DFT results

NaScAg2Cl6 (R3) | DFT (PBEsol) | softest optical mode frequency at q = 0 (negative if unstable) 36.58 cm-1 | average high-frequency dielectric constant 3.892 | n_∞ (orientational average) 1.973 | birefringence (n_e − n_o) -0.033
CsCd4P2As (P4/mmm) | r²SCAN+D3(BJ) | E_form -0.30 eV per atom
Ca2TaN3 (calcium tantalum nitride) (#15) | DFT (PBEsol) | softest optical mode frequency at q = 0 (negative if unstable) 107.6 cm-1 | average high-frequency dielectric constant 6.473 | n_∞ (orientational average) 2.544
CsLuSeTe (R3m) | r²SCAN+D3(BJ)-ATM+SOC | mean atomic volume 34.0 A^3/atom
BeCd3SeTe3 (#25) | DFT (PBEsol) | mean atomic volume 29.3 A^3/atom
Mg-Ir-Cu compound Mg4IrCu (#97) | BEEF-vdW | mean atomic volume 18.6 A^3/atom
Ta-V-Pt compound TaVPt6 (#65), ε_biax = +2.4% in the (001) plane | HSE06 hybrid DFT | mean atomic volume 15.6 A^3/atom
BaCuGaSi2 (barium copper gallium silicide) (#119) | PET-OMat-S (machine-learned potential) | mean atomic volume 20.2 A^3/atom
ZrZnSb2 (zirconium zinc antimonide) (#38), in the ZrAlSb2 lattice | MS-PBEl (remark: doubtful) | average electron speed at the Fermi level 5.192 10⁵ m/s
ZrHfSe2Te2 (#10) | rev-vdW-DF2 (remark: without LO-TO splitting) | maximum zone-center phonon frequency (no LO-TO splitting) 222 cm-1
W-Ni compound WNi2 (#71) | GAM | E_form 0.04 eV per atom
SrInAgSe3 (strontium indium silver selenide) (#63) | r2SCAN meta-GGA | mean atomic volume 25.0 A^3/atom
Pd-Ni-Au compound Pd4NiAu (#123) | DFT (PBEsol) (remark: without LO-TO splitting) | maximum zone-center phonon frequency (no LO-TO splitting) 241 cm-1
Mo-Ir-Cu compound Mo2IrCu (#69) | HISS | calculated E_gap 0.00 eV
YAgTiS4 (yttrium silver titanium sulfide) (#74) | r2SCAN meta-GGA | E_form -1.54 eV per atom
Ga4BAs5 (#119), uniaxial [100] strain of +2% | r2SCAN meta-GGA | energy difference ΔE with respect to the unstrained lattice 3.424 meV atom⁻¹ | uniaxial stress (tension positive) 2.597 GPa
Ga2Te5 (gallium telluride) (#87) | r2SCAN meta-GGA | a 8.151 Å | length of lattice vector c 6.919 Å | mass density 5.617 g/cc | average nearest-neighbour interatomic distance 2.707 Å | average nearest-neighbor distance around Ga (CN = 4) 2.651 Å; vs experiment: a = 7.913, c = 6.848 Å (X-ray diffraction), density 5.85 g/cm³ (tetragonal, single crystal, directly measured density)
V-Ir-Co compound VIrCo (#194) | HSE06 hybrid DFT (remark: without LO-TO splitting) | maximum zone-center phonon frequency (no LO-TO splitting) 292 cm-1
wurtzite-stannite Cu2ZnSiS4 | r2SCAN meta-GGA | softest optical mode frequency at q = 0 (negative if unstable) 65.73 cm-1 | average high-frequency dielectric constant 6.695 | n_∞ (orientational average) 2.587
Sr-Sc-In-Ga compound Sr4Sc4InGa3 (#107) | r2SCAN meta-GGA (remark: doubtful: the gap is so narrow that the bands may be crossed or inverted) | calculated E_gap 0.04 eV
α-TiAu | HISS | DOS near E_F (about ±0.2 eV) 0.352 states/eV per atom | average electron speed at the Fermi level 6.329 10⁵ m/s
LuIn2Ga2N5 (lutetium indium gallium nitride) (#44) | PET-MAD-S 1.6+D3(BJ) (machine-learned potential) (remark: without LO-TO splitting) | maximum zone-center phonon frequency (no LO-TO splitting) 659 cm-1
In3P2N (#156) | DFT (PBEsol) (remark: without LO-TO splitting) | maximum zone-center phonon frequency (no LO-TO splitting) 491 cm-1
Co3Ag2Cu3 (P3m1) | DFT (PBEsol) | stiffness matrix element C13 97.69 GPa | stiffness matrix element C33 271.9 GPa | stiffness matrix element C44 40.90 GPa | largest on-site spin moment 1.698 μB | Poisson's ratio (Hill) 0.342 | longitudinal sound speed in the polycrystalline material 5.027 km s⁻¹
SnGe5Se5Te (#156) | HSE06 hybrid DFT | calculated E_g (direct) 0.793 eV
Lu-Ru-Sn compound LuRuSn (#129) | DFT (PBEsol) | in-plane ρ_0 × λ (⊥ c) 14.76 10⁻¹⁶ Ω m² | ρλ figure of merit for c-axis transport 23.16 10⁻¹⁶ Ω m² | Poisson's ratio (Hill) 0.348
ScZnRhO4 (scandium zinc rhodium oxide) (#74), ε_biax = -0.75% in the (100) plane | r2SCAN meta-GGA | mean atomic volume 11.2 A^3/atom
Pt3S2Se4 (P3m1), on the lattice of Sn3S2Se4 | rVV10 | average nearest-neighbour interatomic distance 2.555 Å | Pt-site bond length averaged over the 6 nearest neighbours 2.561 Å
Fe2Ni3 (I4/mmm) | EAM (force field) (remark: without LO-TO splitting) | maximum zone-center phonon frequency (no LO-TO splitting) 291 cm-1
SrCa3TeS3 (Amm2) | vdW-DF-cx | E_mix (ref. SrCa3S4 and SrCa3Te4, both Cmmm) 61.78 meV atom⁻¹
SrCa2Cd3Se6 (strontium calcium cadmium selenide) (#5) | r2SCAN meta-GGA | mass density 5.335 g/cc | average nearest-neighbour interatomic distance 2.835 Å | a 7.128 Å | lattice parameter b 12.60 Å | length of lattice vector c 7.154 Å | β (conventional cell) 108.5 degrees
In2Ga3As4P (#8) | r2SCAN meta-GGA | average nearest-neighbor distance around Ga (CN = 4) 2.450 Å | average nearest-neighbor distance around In (CN = 4) 2.610 Å